Computed values

Within EAM (force field), AgCuAl2 [#160] (remark: doubtful: it relaxed to a cell whose proportions differ from the given one's by over 8%) is found to have a bulk elastic modulus of 110 GPa. Within PET-OMat-S (machine-learned potential), FeCoPtNi [#47] is found to have a bulk elastic modulus of 178 GPa. Within PET-OMAD-S (machine-learned potential), Hg3Zn3S5Te [#156] is found to have a bulk elastic modulus of 60 GPa. Within MACE-MPA-0 (machine-learned potential), ZrTiV2O8 [#8] is found to have a bulk elastic modulus of 139 GPa. Within DFT (PBEsol), ordered ZnTe0.25Se0.75 [#160] is found to have a bulk elastic modulus of 60 GPa. Within MACE-MPA-0 (machine-learned potential), Fe2CoNi [#156] is found to have a bulk elastic modulus of 160 GPa. Within DFT (PBE), Cd2AsBr [#156] is found to have a bulk elastic modulus of 19 GPa. Within r2SCAN meta-GGA, HfTaC2 [#123] (using the TiTaC2 cell parameters) is found to have a bulk elastic modulus of 424 GPa. Sc2Ga2Al3N7 [#8] was studied in PET-OMAD-S (machine-learned potential), where its bulk elastic modulus equals 216 GPa. Within r2SCAN meta-GGA, aurous oxide [#224] is found to have a bulk elastic modulus of 115 GPa. Within DFT-LDA, B2 IrAl [Pm-3m] is found to have a bulk elastic modulus of 261 GPa. ordered Ga0.5Al0.5P [#160] was studied in PET-MAD-S 1.6 (machine-learned potential), where its bulk elastic modulus equals 80 GPa. In5AlSb4As2 [#8] was studied in DFT (PBEsol), where its bulk elastic modulus equals 48 GPa. In2Ga3AlN6 [#8] was studied in SevenNet-l3i5 (machine-learned potential), where its bulk elastic modulus equals 154 GPa. Measurements on TaN (P-6m2) find a bulk modulus of 351 GPa (powder, in situ high-pressure X-ray diffraction). Within PET-OMat-S (machine-learned potential), tantalum(III) nitride [#194] (using the MoN cell parameters) is found to have a bulk elastic modulus of 464 GPa. Within PET-OMat-S (machine-learned potential), InAl2As3 [#36] is found to have a bulk elastic modulus of 60 GPa. Within GFN1-xTB (tight binding), GaAl2P3 [#156] is found to have a bulk elastic modulus of 67 GPa. Within PBE+D3, cubic caesium silver antimony bromide is found to have a bulk elastic modulus of 26 GPa. Ti3Mo3Al2C4 [#164] was studied in SevenNet-l3i5 (machine-learned potential), where its bulk elastic modulus equals 182 GPa. Al3PAs2 [#44] was studied in PET-OMAD-S (machine-learned potential), where its bulk elastic modulus equals 72 GPa. Sc2Zr2O7 [Fd-3m] was studied in r2SCAN+D3(BJ), where its bulk elastic modulus equals 182 GPa. In experiments on ZnO (Fm-3m), the bulk modulus is 202.5 GPa (powder, 300 K, high-pressure X-ray diffraction). Within DFT-LDA, B1 zinc monoxide is found to have a bulk elastic modulus of 210 GPa. PtCoOSe [#160] was studied in PET-MAD-S 1.6 (machine-learned potential), where its bulk elastic modulus equals 173 GPa. NiSi2 [Fm-3m] was studied in r2SCAN meta-GGA, where its bulk elastic modulus equals 163 GPa.